Simulation summary

When Ga2Ni4ZrHf3Sb2 [C2, No. 5] (+2.4% strain applied along the [001] axis) is calculated with hybrid DFT (HSE06), the atomic volume is 17.8 Å^3/atom.
We ran PET-OMat-S (machine-learned potential) on AlNi12Si3 [P4/mmm, No. 123] (+1.5% strain applied along the [001] axis) and found that its atomic volume is 10.9 Å^3/atom.
When C12H16NiO2S8 [P-1, No. 2] is calculated with DFT-LDA, the atomic volume is 11.0 Å^3/atom. When it is measured, the volume is 12.35 Å³/atom (150 K, diffraction).
When InSe [I4/mmm] (-0.5% biaxial strain in the (001) plane) is calculated with PET-OMat-S (machine-learned potential), the atomic volume is 25.5 Å^3/atom.
When C8H18N4O6 [P21/c, No. 14] (pressure: 1 GPa) is calculated with r2SCAN+D3(BJ), the atomic volume is 7.6 Å^3/atom. Experimentally, C8H18N4O6 (P21/c) at ambient pressure has a volume of 8.67 Å³/atom (100 K, diffraction).
When Au2SrBaO8 [P1, No. 1] is calculated with DFT (r2SCAN), the atomic volume is 15.3 Å^3/atom.
We ran r2SCAN+rVV10 on Zn2PbBaO2S2 [P3m1, No. 156] and found that its atomic volume is 20.1 Å^3/atom.
We ran GFN1-xTB (tight binding) on Ru7Co [Fm-3m] (+1.6% biaxial strain in the (001) plane) and found that its atomic volume is 13.8 Å^3/atom.
We ran PET-MAD-S 1.6+D3(BJ) (machine-learned potential) on CH4N2O [P21212] and found that its atomic volume is 8.2 Å^3/atom.
We ran MEAM (force field) on Ni3Ti2 [Cmcm, No. 63] (remark: doubtful: it relaxed to a cell whose proportions differ from the given one's by over 8%) and found that its atomic volume is 13.1 Å^3/atom.
When C2H6O2S [Cmcm, No. 63] is calculated with r2SCAN+D3(BJ) (remark: doubtful: two programs disagree under rVV10), the atomic volume is 9.0 Å^3/atom. Measurements on it find a volume of 9.22 Å³/atom (4 K, diffraction).
When PtFe2Co3 [P3m1, No. 156] is calculated with DFT (PBEsol), the atomic volume is 11.8 Å^3/atom.